Calculated properties

HSE run on Ga₇OsTa₈F₄₈ in P1, #1 finished: calculated minimum vertical gap between the valence and conduction bands = 2.85 eV
r2SCANh run on Sr₃N₂ in Ia3̄, #206 finished: calculated minimum vertical gap between the valence and conduction bands = 1.25 eV, calculated band gap including spin-orbit coupling = 1.22 eV, crystallographic density D_x = 4.21 g/cm³, energy relative to the most stable decomposition products = 24 meV/atom
HSE run on perovskite SmInO₃ (remark: 4f levels left out) finished: calculated minimum vertical gap between the valence and conduction bands = 4.30 eV, calculated band gap including spin-orbit coupling = 4.30 eV; vs expt.: optical gap = 4.12 eV (powder, diffuse reflectance)
r2SCAN+D4 run on orthorhombic SiAs₂ in Pbam, #55 finished: calculated minimum vertical gap between the valence and conduction bands = 1.36 eV
HSE run on Ag₂TeO₃ in P2₁/c, #14 finished: calculated minimum vertical gap between the valence and conduction bands = 3.29 eV, calculated band gap including spin-orbit coupling = 3.09 eV
HSE run on Li2BeSiO4 in Pc finished: calculated minimum vertical gap between the valence and conduction bands = 8.32 eV
HSE06+D3 run on Cu₂HgGeTeS₃ in Cm, #8 finished: calculated minimum vertical gap between the valence and conduction bands = 1.02 eV, calculated band gap including spin-orbit coupling = 0.97 eV, crystallographic density D_x = 6.13 g/cm³, energy relative to the most stable decomposition products = 53 meV/atom
HSE run on P₄N₃Cl₁₁ in R3, #146 finished: calculated minimum vertical gap between the valence and conduction bands = 4.30 eV
HSE run on Zn₂HfO₄ in C2/m, #12 finished: calculated minimum vertical gap between the valence and conduction bands = 4.56 eV
HSE run on ordered Cd₀.₈Zn₀.₂S in I4̄, #82 finished: calculated minimum vertical gap between the valence and conduction bands = 2.32 eV, calculated band gap including spin-orbit coupling = 2.30 eV
HSE run on Sr₄BiO₆ in R3̄c, #167 finished: calculated minimum vertical gap between the valence and conduction bands = 2.54 eV
HSE run on MnSiO₃ in C2/c, #15 finished: calculated minimum vertical gap between the valence and conduction bands = 4.21 eV, crystallographic density D_x = 3.70 g/cm³, energy relative to the most stable decomposition products = 6 meV/atom; vs expt.: MnSiO3 (rhodonite, P-1): density = 3.727 g/cm³ (298 K, X-ray)
HSE run on Cu2CdSiS4 in Pmn21 finished: calculated minimum vertical gap between the valence and conduction bands = 2.39 eV; vs expt.: band gap = 2.45 eV (orthorhombic)
optB86b-vdW run on Mg₂Al₂S₅ in P3̄m1, #164 finished: calculated minimum vertical gap between the valence and conduction bands = 2.16 eV
HSE06+D3 run on Cd₅OS₄ in Cmc2₁, #36 finished: calculated minimum vertical gap between the valence and conduction bands = 1.55 eV, calculated band gap including spin-orbit coupling = 1.55 eV, crystallographic density D_x = 5.23 g/cm³, energy relative to the most stable decomposition products = 47 meV/atom
HSE run on SrHfO3 in R-3 finished: calculated minimum vertical gap between the valence and conduction bands = 6.25 eV, calculated band gap including spin-orbit coupling = 6.17 eV; vs expt.: SrHfO3 (Pnma): band gap = 6.1 eV (film, spectroscopic ellipsometry); SrHfO3 (cubic perovskite, Pm-3m): band gap = 6.1 eV